## Rb2Nb40Sb11Te4I2 [Imm2]
r²SCAN+rVV10, for its lowest face results
surface energy: 0.12 J/m²
work function: 4.73 eV

## BiFeO4 [Pnc2, No. 30]
r²SCAN+U results
formation energy: -1.26 eV/atom

## BaNb2O6 (barium metaniobate) [Fd-3m, No. 227]
DFT-r2SCAN results
volume: 15.3 Å³/atom
lab value: BaNb2O6 (P21/c): volume = 13.86 Å³/atom (diffraction)

## CaCu11 [I41/amd, No. 141]
DFT-r2SCAN results
volume: 13.2 Å³/atom

## CeIn4Al3(BO3)8 [R-3]
DFT-HSE06 results
remark: the magnetic order is undecided
net magnetic moment: 0.03 μB/atom

## FeN5NiTh3 [C2/m, No. 12]
r²SCAN+rVV10 results
remark: the magnetic order is undecided
largest atomic moment: 2.17 μB
magnetisation: 0.26 T
size of the spin polarisation at Fermi level: 35 %
lead of parallel spins over the best other order: 2 meV per magnetic atom

## Cu3Ga2W2O12 [Pn-3]
r²SCAN+U results
shear modulus: 111 GPa
Young's modulus: 285 GPa

## Al8CsNi14P2 [P4/mmm, No. 123]
DFT-r2SCAN results
shear modulus: 47 GPa
Young's modulus: 122 GPa

## Al3AsS3 [Pmn21, No. 31]
r²SCAN+rVV10 results
volume: 22.2 Å³/atom

## Bi4Mo12RbW30 [P4/mmm, No. 123]
DFT-r2SCAN results
net magnetic moment: 0.00 μB/atom

## TiSi [P213], (110) surface
DFT-r2SCAN results
work function: 4.51 eV

## Cu2HgO4 [Pbcm]
DFT-r2SCAN results
net magnetic moment: 0.00 μB/atom

## Ge4Se3Te (10-11) surface [R3m, No. 160]
r²SCAN+rVV10 results
remark: may be polar
surface energy: 0.35 J/m2

## Ba3NbO13Sc4Sr2 [P4/mmm, No. 123]
DFT-PBEsol results
shear modulus: 66 GPa
Young's modulus: 169 GPa

## GdHg7LiS8Se8Zn7 [Cm, No. 8]
r²SCAN+rVV10 results
remark: the magnetic order is undecided
net magnetic moment: 0.22 μB/atom

## SrPd7ClF15 [R3], element: Pd
r²SCAN+U+V results
mean U by linear response in r2SCAN: 4.64 eV
mean V to the ligands by linear response in r2SCAN: 1.03 eV

## alpha-copper(II) iodate
r²SCAN+U results
formation energy: -0.49 eV/atom
lab value: Cu(IO3)2 (phase not stated): formation enthalpy = -388 kJ/mol, or -0.447 eV/atom (298.15 K)

## CuAl2-type iron digermanide (112) surface
DFT-r2SCAN results
work function: 4.33 eV

## FeGa2S4 [I-4]
DFT-r2SCAN results
volume: 21.2 Å³/atom
lab value: FeGa2S4 (P-3m1): volume = 19.91 Å³/atom (diffraction)

## Y3Pt4Ge6 [P21/m]
DFT-r2SCAN results
formation energy: -0.94 eV/atom

## Be4HgTe5 (211) surface [I-4, No. 82]
r²SCAN+rVV10 results
remark: may be polar
surface energy: 0.65 J/m2

## AlTi2W (100) surface [Fm-3m, No. 225]
DFT-r2SCAN results
surface energy: 2.58 J/m2

## In16NiO55Sn16 [P-43m, No. 215]
DFT-r2SCAN results
density: 7.14 g/cm³
energy above competing phases: 142 meV/atom
cohesive energy: 4.55 eV/atom

## Ga32As8P23N [C222]
r²SCANh results
volume: 20.4 Å³/atom

## PtTe2Y2 [P-3m1, No. 164]
r²SCAN+rVV10 results
formation energy: -1.17 eV/atom

## N8Sc4Ta2Ti [C2/m, No. 12]
DFT-r2SCAN results
density: 6.81 g/cm³
energy above competing phases: 66 meV/atom
cohesive energy: 6.79 eV/atom
states at Fermi level: 0.22 per eV per atom

## La2ReO4Cl2 [Cmmm], (100) surface
r²SCAN+rVV10 results
ionization energy: 5.47 eV

## Chevrel-phase LaMo6Se8
DFT-r2SCAN results
bulk modulus: 74 GPa

## Ba2I2Pd (0001) surface [P-3m1, No. 164]
r²SCAN+rVV10 results
surface energy: 0.08 J/m2

## GdIn6GaSe20 [P2]
r²SCAN+rVV10 results
net magnetic moment: 0.00 μB/atom

## BrPSSeZn4 [I-4, No. 82]
DFT-HSE06 results
calculated band gap: 2.74 eV

## AgH3HfZr [P4/nmm, No. 129]
DFT-r2SCAN results
net magnetic moment: 0.00 μB/atom